* NaCaLuH6 in P-6, at 2.5 GPa: HSE (remark: without LO-TO splitting) top zone-centre optical mode 1287 1/cm
* monoclinic GaAl3PAs3 in Cm: GGA-PBEsol (remark: without LO-TO splitting) top zone-centre optical mode 413 1/cm
* monoclinic Mg2Pt in C2/c: PET-OMAD-S (machine-learned potential) (remark: without LO-TO splitting) top zone-centre optical mode 374 1/cm
* tetragonal In2Ga5N7 in I-4m2: PET-OMAD-S (machine-learned potential) (remark: without LO-TO splitting) top zone-centre optical mode 651 1/cm
* tetragonal Ta3ZrW2 in P4/mmm, +2% [001] uniaxial strain: HSE (remark: without LO-TO splitting) top zone-centre optical mode 186 1/cm
* orthorhombic La2InGe3Al4 in Amm2: MACE-MPA-0 (machine-learned potential) (remark: without LO-TO splitting) top zone-centre optical mode 309 1/cm
* Cd5Cu in P4/mmm, on the lattice of Au5Cu: r²SCAN (remark: without LO-TO splitting) top zone-centre optical mode 214 1/cm
* BeZr in Cmcm: GGA-PBEsol (remark: without LO-TO splitting) top zone-centre optical mode 540 1/cm
* Nb4Co in I4/m: HSE (remark: without LO-TO splitting) top zone-centre optical mode 261 1/cm
* orthorhombic Ti2VSn in Ama2: GGA-PBEsol (remark: without LO-TO splitting) top zone-centre optical mode 304 1/cm
* hexagonal CeAgGe in P63mc: PET-OMat-S (machine-learned potential) (remark: without LO-TO splitting) top zone-centre optical mode 187 1/cm
* tetragonal Ti3Mo2Pt in P4/mmm: optPBE-vdW (remark: without LO-TO splitting) top zone-centre optical mode 286 1/cm
* TiFe2Co2Au in Imm2, +2% biaxial strain in the (001) plane, other dimensions held: r²SCAN (remark: doubtful; without LO-TO splitting) top zone-centre optical mode 306 1/cm
* rhombohedral SnSi13 in R3m: r²SCAN (remark: without LO-TO splitting) top zone-centre optical mode 508 1/cm
* scheelite-type YVO4 in I41/a, -3% biaxial strain in the (100) plane: r2SCAN+D3(BJ) (remark: without LO-TO splitting) top zone-centre optical mode 879 1/cm [lab value: unstrained YVO4 (I41/a): highest zone-centre phonon = 828 cm⁻¹ (Raman scattering)]
* cubic Pt3Ga in Pm-3m, in the unit cell of Pt3Pb: PET-MAD-S 1.6 (machine-learned potential) (remark: without LO-TO splitting) top zone-centre optical mode 120 1/cm
* orthorhombic ScGe in Cmcm, [001]–[100] shear strain: +3%: HSE (remark: without LO-TO splitting) top zone-centre optical mode 283 1/cm
* Cd2MnS3 in P63mc: GGA-PBEsol (remark: not the ground state; without LO-TO splitting) top zone-centre optical mode 322 1/cm
* rhombohedral Al2B4N5Sb in R3: GGA-PBEsol (remark: without LO-TO splitting) top zone-centre optical mode 1143 1/cm
* 2H-NbS2 in P63/mmc, under biaxial strain of +2.4% in the (0001) plane, other dimensions fixed: r2SCAN+D3(BJ) (remark: without LO-TO splitting) top zone-centre optical mode 383 1/cm [lab value: unstrained NbS2 (3-layer polytype, R3m): highest zone-centre phonon = 450 cm⁻¹ (Raman spectroscopy)]
* orthorhombic InGaS3 in Cmc21, under uniaxial strain of -3% in the [100] direction, other dimensions fixed: HSE06+D3(BJ) (remark: without LO-TO splitting) top zone-centre optical mode 414 1/cm
* Hf4Te3Se in C2: SG4 (remark: without LO-TO splitting) top zone-centre optical mode 219 1/cm
* trigonal Cd2Mg4S3Se3 in P3m1: PET-MAD-S 1.6 (machine-learned potential) (remark: without LO-TO splitting) top zone-centre optical mode 380 1/cm
* tetragonal BaLaS2F in P4/nmm, -1% (100) biaxial strain: revPBE0 (remark: without LO-TO splitting) top zone-centre optical mode 378 1/cm
* tetragonal TaCoGe in P4/nmm, +0.75% [001] uniaxial strain: GGA-PBEsol (remark: without LO-TO splitting) top zone-centre optical mode 324 1/cm
* tetragonal ZnTaN2 in I41/amd: HSE (remark: without LO-TO splitting) top zone-centre optical mode 563 1/cm
* LiVF6 in C2/m, +2.4% uniaxial strain along [001], other dimensions held: r²SCAN (remark: without LO-TO splitting) top zone-centre optical mode 687 1/cm
* rhombohedral Y2GeS in R-3m: GGA-PBEsol (remark: without LO-TO splitting) top zone-centre optical mode 256 1/cm
* orthorhombic VNiIrPt in Pmmm: MACE-MPA-0 (machine-learned potential) (remark: without LO-TO splitting) top zone-centre optical mode 219 1/cm
* Ag3CuCl4 in I-42m, +2.4% biaxial strain in the (100) plane: GGA-PBEsol (remark: without LO-TO splitting) top zone-centre optical mode 240 1/cm
* trigonal AlB2P3 in P3m1, pressure: 12 GPa: SOGGA (remark: without LO-TO splitting) top zone-centre optical mode 795 1/cm
* orthorhombic Cd5S3Te2 in Imm2: GGA-PBEsol (remark: without LO-TO splitting) top zone-centre optical mode 287 1/cm